First-principles data

DFT (PBE) run on yttrium niobium fluoride YNbF8 (P42/mmc, no. 131) finished: heat of formation = -3.48 eV per atom
r2SCAN+rVV10 run on AlCu2BS4 (I-4, no. 82) finished: frequency of the lowest Γ-point optical mode = 91 cm^-1, highest zone-centre vibrational wavenumber excluding the longitudinal-optical (LO) shift = 612 cm^-1
DFT (PBE) run on orthorhombic perovskite ScYO3 finished: magnetization M = 0.00 μB per atom
DFT (r2SCAN) run on BeCN2 (I-42d, no. 122) finished: theoretical band-gap energy = 4.89 eV
PBEsol+DMFT at 600 K with a fixed double counting, paramagnetic run on manganese iron aluminum boride Mn2Fe2AlB4 (Immm, no. 71), double counting: fixed, kelvin: 600 finished: DMFT spectral gap in the paramagnetic state = 0.0 eV, ratio of the DMFT effective mass to the band mass = 2.6, Sommerfeld parameter γ per f.u. in dynamical mean-field theory (DMFT) = 91.7 mJ/(mol K²), long-lived local magnetic moment (DMFT) = 1.2 Bohr magnetons, DMFT local moment μ_loc (instantaneous) = 2.21 Bohr magnetons
DFT (r2SCAN) run on NaLiSr2As2 (Ibam) finished: mass per unit volume = 3.85 g/cc, formation energy with respect to competing phases = 38 meV per atom, cohesive energy = 3.10 eV per atom
r2SCAN+rVV10 run on barium lutetium sulfide BaLu2S4 (Amm2, no. 38) finished: mass per unit volume = 5.45 g/cc, formation energy with respect to competing phases = 101 meV per atom, cohesive energy = 5.74 eV per atom [measured: BaLu2S4 (CaFe2O4 type, Pnma): density = 5.99 g/cm³ (X-ray density)]
DFT (r2SCAN) run on Ca2BN2Cl (C2/m, no. 12) finished: atomic volume = 20.4 A^3/atom [measured: Ca2BN2Cl (Pnma): volume = 16.94 Å³/atom (diffraction)]
DFT (r2SCAN) run on Al3MgGeS5 (P-3m1, no. 164) finished: theoretical band-gap energy = 0.52 eV
DFT (r2SCAN) run on rubidium nickel chloride Rb4Ni3Cl10 (I4/mmm, no. 139) finished: magnetization M = 0.00 μB per atom
an optimally tuned hybrid (PBE-based) run on KBF2(OH)2 (Fdd2) finished: theoretical optimally tuned hybrid-functional separation between the lowest direct gap and the fundamental gap = 0.00 eV, tuned short-range Hartree–Fock exchange fraction = 42.6 %, quadratic spread of the Wannier function used to tune the functional = 1.11 Å²
r2SCAN0 run on potassium yttrium chloride KYCl4 (P2/c, no. 13) finished: theoretical Eg (direct) = 7.59 eV, mass per unit volume = 2.32 g/cc, formation energy with respect to competing phases = 21 meV per atom